{"compound": "GeSi₂O₆", "space_group": "C2", "method": "r²SCAN", "mean atomic volume [Å³/atom]": 13}
{"compound": "TlSe-type thallium indium sulfide", "space_group": "I4/mcm", "method": "HSE06", "computed direct band gap [eV]": 1.49, "measured": "TlInS2 (monoclinic layered, C2/c): smallest direct gap 2.28 eV (300 K, optical measurements)"}
{"compound": "TiMnCo4Ge2", "space_group": "I41/amd", "method": "PBEsol", "minimum eigenvalue of the electron-phonon resistivity tensor ρe-ph at 300 K [μΩ-cm]": 39.90, "mean spin polarisation of the phonon-limited current [%]": 100, "absolute value of the average spin polarisation of the phonon-limited current [%]": 100, "maximum spin polarization of the phonon-limited current over all directions [%]": 100}
{"compound": "HfNbN₃", "space_group": "R-3", "system": "wavelength: 355, thickness: 2000, diameter: 80, bias: 5, gap: HSE06, bands: semilocal", "method": "HSE06, with r2SCAN's spin-orbit correction", "computed energy gap of the photodiode's absorbing layer [eV]": 2.62}
{"compound": "chalcopyrite beryllium silicon nitride", "space_group": "I-42d", "method": "r²SCAN", "crystallographic density Dx [g cm⁻³]": 3.25, "E_hull (compound itself excluded from the hull) [meV atom⁻¹]": -141, "E_coh per atom [eV/atom]": 5.91, "measured": "BeSiN2 (wurtzite, P63mc): density 3.24 g/cm³ (X-ray density)"}
{"compound": "Fe₂Al₃Si", "space_group": "Fd-3m", "method": "r²SCAN", "net magnetization [μB/atom]": 0.0}
{"compound": "Sc₃C₄", "space_group": "P4/mcc", "method": "r²SCAN", "crystallographic density Dx [g cm⁻³]": 3.63, "E_hull (compound itself excluded from the hull) [meV atom⁻¹]": 30, "E_coh per atom [eV/atom]": 6.60, "D(EF) [per eV per atom]": 0.33}
{"compound": "SrV2O6", "space_group": "C2/m", "method": "r²SCAN", "mean atomic volume [Å³/atom]": 13, "measured": "SrV2O6 (Pnma): volume 12.49 Å³/atom (diffraction)"}
{"compound": "Mg₄NiSb", "space_group": "Cmce", "method": "r²SCAN", "bulk modulus [GPa]": 54}
{"compound": "Tl₂Hg₅Te₈", "space_group": "I-4m2", "method": "HSE06 with spin-orbit coupling", "energy gap Eg from HSE06 with spin-orbit interaction [eV]": 0.00, "HSE06 topological band gap [eV]": 0.00}
{"compound": "GeIr₂S₃", "space_group": "P2₁", "system": "temperature: 300, grain: 20", "method": "Boltzmann equation in PET-MAD, on a structure that the potential relaxed and DFT didn't", "κC/(κP + κC) at 300 K (phonon BTE, ML potential) [%]": 1.09, "four-phonon scattering fraction for heat-carrying phonons at 300 K (BTE, MLIP) [%]": 4.4, "phonon mean free path at which the normalized cumulative κL reaches 0.5 (BTE with an MLFF, T = 300 K) [nm]": 101.7, "MLIP lattice thermal conductivity in the a direction at 300 K from the phonon BTE [W/(m K)]": 10.51, "lattice thermal conductivity κb at 300 K from BTE calculations with an ML potential [W/(m K)]": 10.47, "lattice thermal conductivity along the c axis at 300 K (BTE, MLIP) [W/(m K)]": 10.39}
{"compound": "hafnium(II) chloride", "space_group": "P6₃/mmc", "system": "temperature: 300", "method": "r2SCAN+rVV10", "lattice thermal conductivity along the c axis at 300 K (BTE, r2SCAN) [W/(m K)]": 1.62}
{"compound": "LiZnGa", "space_group": "P6₃/mmc", "system": "(0001) face, another cut", "method": "r²SCAN", "surface formation energy [J m-2]": 0.6}
{"compound": "SiC₉", "space_group": "Pnnm", "method": "r2SCAN+rVV10, for the best-conducting or the mean polarisation", "lowest plasmon energy ħω_p (highest-conductivity or averaged polarization) [eV]": 0.97}
{"compound": "TiNb₆V₄O₁₄", "space_group": "C2/c", "system": "gap: HSE06, wavelength: 589, thickness: 500", "method": "r2SCAN+U with independent particles and HSE06's gap, at long wavelengths", "index of refraction n(λ → ∞) at the independent-particle level": 2.99, "IPA birefringence Δn(0) in the static limit": 0.938}
{"compound": "ScSnSbO₆", "space_group": "Cmmm", "method": "HSE06", "computed band gap [eV]": 3.1}
{"compound": "NiV2O6", "space_group": "P-1", "method": "Boltzmann equation in the hybrid HSE06", "remark": "without scattering by spins", "max/min LTC anisotropy at 300 K (DFT-HSE06 + BTE)": 1.70, "lowest directional lattice thermal conductivity at 300 K from the Boltzmann transport equation with HSE06 [W/(m K)]": 3.25, "average lattice thermal conductivity at 300 K (HSE06) [W/(m K)]": 4.45}
{"compound": "HoMn₆Ge₆", "space_group": "P6/mmm", "method": "r²SCAN", "remark": "4f moments left out", "net magnetization [μB/atom]": 0.0}
{"compound": "PbSn₅O₁₂", "space_group": "Cmmm", "system": "wavelength: 355, thickness: 2000, diameter: 50, bias: 3, gap: HSE06, bands: semilocal, shift: 0.6", "method": "HSE06, with r2SCAN's spin-orbit correction and a shift set by hand", "remark": "with an input set by hand", "computed energy gap of the photodiode's absorbing layer [eV]": 2.85}
{"compound": "Cu₅AlSi", "space_group": "Cm", "system": "start: r²SCAN", "method": "G0W0 from r2SCAN", "G0W0 quasiparticle lifetime of electrons 2 eV above the Fermi level [fs]": 16.6, "inelastic mean free path (IMFP) of 2 eV electrons from G₀W₀ [nm]": 14.7, "G0W0 hole lifetime at 2 eV [fs]": 19.3, "hot-hole inelastic mean free path λh at 2 eV from one-shot GW [nm]": 8.5, "inelastic mean free path (IMFP) of 5 eV electrons from G₀W₀ [nm]": 3.2}
{"compound": "Li₂Mg₄Si₂Te", "space_group": "P-3m1", "method": "HSE06+D3", "mean atomic volume [Å³/atom]": 20}
{"compound": "scandium orthoaluminate", "space_group": "R3c", "method": "r²SCAN", "static k value": 15}
{"compound": "WSi2O6", "space_group": "C2/c", "method": "r2SCAN+U, with HSE06's ε∞", "static k value": 8}
{"compound": "Sr₄Si₄C₃", "space_group": "P2₁", "system": "(010) face", "method": "r²SCAN", "surface formation energy [J m-2]": 0.5}